| crystal | symmetry | case | method | remark | result | observed |
|---|---|---|---|---|---|---|
| Sc2Sb4Te9 | - | sheet | HSEsol | - | VBM depth below vacuum 5.25 eV | - |
| Sn2SbVO6 | Amm2 | - | DFT-HSE06 | - | calculated Eg (direct) 1.914 eV | - |
| ordered SnS1.5Te0.5 | - | sheet, at the lattice parameters of W2S3Te | DFT-PBE | doubtful: the cells may differ in a second way, such as a distortion that only some of them made, so their differences needn't come from the stated change | calculated band gap 0.00 eV | - |
| B20 RhSn | - | ε_[110] = -0.5%, uniaxial | DFT-PBEsol | doubtful: the pseudopotential, basis or grid may have caused an error | volume 17.8 Å^3/atom | unstrained RhSn (P213): volume 16.92 Å³/atom (diffraction) |
| Sc3Ni9Ga4 | Pm-3m | - | DFT-PBE | - | a 5.959 Å | - |
| Pb2TiTaO6 | P4/mmm | - | PBE+U | - | volume 13.2 Å^3/atom | - |
| cubic cesium lead tribromide | - | (111) in-plane biaxial strain of +1% | DFT-PBE | - | volume 43.6 Å^3/atom | unstrained CsPbBr3 (Pm-3m): volume 40.45 Å³/atom (diffraction) |
| WMo3C4 | P63/mmc | - | DFT-PBEsol | - | volume 10.3 Å^3/atom | - |
| Ti3WSi8 | Amm2 | - | DFT-PBEsol | - | volume 14.2 Å^3/atom | - |
| ordered Cd0.5Zn0.5S0.5Se0.5 | Pmm2 | (100) in-plane biaxial strain of +2.25% | PBE+D3 | without LO-TO splitting | ω_max(Γ) 262 1/cm | - |
| SrTi2GeO6 | P4/mmm | - | DFT-HSE06 | - | calculated band gap 3.45 eV | - |
| vanadyl molybdate | I4mm | - | LAK | - | density of states N(E) averaged over approximately EF ± 0.2 eV 0.296 states/eV per atom | - |